First-principles data

Crystal & Space group & Method & Remark & Result & experimental value \\
\hline
ordered CdSe0.75S0.25 & P-43m, no. 215 & PBEsol & doubtful & mean electronic relative permittivity 8.903; long-wavelength refractive index (mean over directions) 2.984 & CdSe0.75S0.25 (alloy, P63mc): refractive index = 2.38 (film, transmission) \\
ordered In0.5Al0.5GaO3 & R3, no. 146 & PBE+D3 & doubtful: it includes the strain energy of another functional's geometry & energy of mixing from InGa3O6 and InAl3O6 in the R3 structure 2.946 meV/atom & - \\